Calculated properties

formula, symmetry, functional, remark, result, expt.
orthorhombic Ga₂AsSeBr, "Cmc2₁, no. 36", hybrid DFT (HSE06), -, computed band gap 2.12 eV, -
RbAsH2, Amm2, DFT (r2SCAN), -, cell volume per atom 21.8 A^3/atom, -
tetragonal CaNi₂As₂, "I4/mmm, no. 139", DFT (PBEsol), -, "square-wire resistivity ρ (w = 8 nm, T = 300 K) 24.0 uOhm cm", -
cubic BaIrSi, "P2₁3, no. 198", DFT (r2SCAN), -, E_form -0.75 eV/atom, -
monoclinic Hg₃SnF₆, "C2/m, no. 12", r²SCAN+rVV10, -, E_form -1.96 eV/atom, -
L12 Mn₃Rh, "Pm3̄m, no. 221", DFT (r2SCAN), -, E_form -0.33 eV/atom, -
quartz-type BAsO₄, "P3₁21, no. 152", DFT (PBEsol), -, cell volume per atom 10.4 A^3/atom, volume 10.25 Å³/atom (diffraction)
NaCuTe, P63/mmc, r²SCAN+rVV10, -, min. optical phonon freq. 44 1/cm; highest zone-centre vibrational frequency including the LO shift 208 1/cm; frequency of Na vibrating in phase with its periodic images 140 1/cm, -
hexagonal ScCo₃B₂, "P6/mmm, no. 191", DFT (r2SCAN), -, net magnetization 0.00 μB per atom, -
rhombohedral K₂Mg(CO₃)₂, "R3̄m, no. 166", hybrid DFT (HSE06), -, computed band gap 6.24 eV, -
hexagonal La₂Ir₂I, "P6̄m2, no. 187", DFT (PBEsol), -, electrical resistivity at 300 K 130.5 uOhm cm, -
Mg₂Ni₃Si Laves phase, -, DFT (r2SCAN), -, "lowest principal value of ρe-ph at 300 K from the r2SCAN functional 6.93 uOhm cm; ρ_max/ρ_min over crystal directions in r2SCAN 3.49; electrical resistivity due to phonon scattering at 77 K, calculated with Ziman's formula and the r2SCAN functional 1.40 uOhm cm; phonon-limited (1/ρ)(dρ/dT) at T = 300 K from r2SCAN 0.39 % per K; r2SCAN Drude scattering time τ at 300 K 25.8 fs; unscreened plasma frequency ωp from the r²SCAN functional 3.79 eV", -
marshite (CuI), -, DFT (r2SCAN), -, theoretical density 5.79 g/cm³; formation energy with respect to competing phases 22 meV atom⁻¹; cohesion energy 2.77 eV/atom, "density 5.62 g/cm³ (288 to 298 K), cohesive energy 123 kcal/mol (four-coordinate structure)"
rhombohedral Pt₂InSe₃, "R3̄m, no. 166", hybrid DFT (HSE06), -, computed lowest direct bandgap 0.50 eV, -
cubic CuSe, "F4̄3m, no. 216", r²SCAN+rVV10, -, theoretical density 5.95 g/cm³; cohesion energy 3.58 eV/atom; D(EF) 0.79 per eV per atom, "CuSe (P63/mmc): cohesive energy 603 kJ/mol (heats of formation); CuSe (klockmannite, P63/mmc): density 5.99 g/cm³ (natural mineral)"
hexagonal CsClF₂, "P6₃/mmc, no. 194", hybrid DFT (HSE06), -, E_form -1.71 eV/atom, -
triclinic SnPO₃F, "P1, no. 1", DFT (r2SCAN), without LO-TO splitting, ω_max(Γ) 1168 1/cm, -
YPd2In, Fm-3m, DFT (r2SCAN), -, solar-weighted absorptance of a planar surface 33 %; −ε′/ε″ (633 nm) 1.46; reflectance at 633 nm 69 %; visible light transmittance of a film 10 nm thick 62 %, -
orthorhombic LiYIn₂, "Cmcm, no. 63", "phonons alone in r²SCAN, at 300 K", -, electron MFP at 300 K from r²SCAN 10.2 nm, -
orthorhombic YMoSbO₆, "Pca2₁, no. 29", DFT (PBEsol), -, net magnetization 0.00 μB per atom, -
monoclinic IrI₃, "C2/m, no. 12", r²SCAN+rVV10, -, static εr 7.3, -
monoclinic Ca₄GeN₄, "P2₁/c, no. 14", DFT (r2SCAN), -, theoretical density 3.47 g/cm³; formation energy with respect to competing phases -31 meV atom⁻¹; cohesion energy 4.48 eV/atom, -
hexagonal SrRh₃Ga₂, "P6/mmm, no. 191", DFT (r2SCAN), -, E_form -0.70 eV/atom, -
Sr2AtIF2, P4mm, "Pollmann-Büttner model on r²SCAN+rVV10, with the ions' screening", -, direct excitonic binding energy corrected for screening by lattice polarization 0.1273 eV; radius of the direct exciton with lattice screening 9.6 angstrom, -
alpha-LiGaO2, R-3m, "PBEsol, at 300 K with vibrations", -, mean atomic volume at T = 300 K from the PBEsol functional with lattice vibrations 9.02 A^3/atom, LiGaO2 (Pna21): volume 10.75 Å³/atom (diffraction)
PbO, C2/c, r²SCAN+rVV10, -, pressure derivative of the average refractive index (dn/dP) 58.10 10⁻³ per GPa; max. stress optical coefficient (SOC) 64.5 per TPa; max. AOFM for longitudinal acoustic waves 270.84 10⁻¹⁵ s³/kg; maximum Brillouin figure of merit n⁷p²/(ρv) 1570.5 10⁻⁹ m² s/kg, -
trigonal K₂SnAs₂S₆, "P3̄, no. 147", rev-vdW-DF2, -, cell volume per atom 25.6 A^3/atom, "volume 25.59 Å³/atom (293 K, diffraction)"
hexagonal Rb₂Ga₁₂Se₁₃, "P6̄, no. 174", r²SCAN+rVV10, without LO-TO splitting, ω_max(Γ) 308 1/cm, -
trigonal Ga₄Al₂O₉, "P3̄c1, no. 165", DFT (r2SCAN), -, cell volume per atom 9.3 A^3/atom, -
TaPb4Se2, P3m1, r²SCAN+rVV10, -, E_form -0.42 eV/atom, -
LuN6, P63/m, DFT (r2SCAN), -, lowest Γ-point optical vibrational wavenumber 81 1/cm; frequency of the highest optical mode at q = 0 neglecting LO–TO splitting 2037 1/cm, -
ZrCrB4, Cmmm, DFT (r2SCAN), -, cell volume per atom 9.1 A^3/atom, -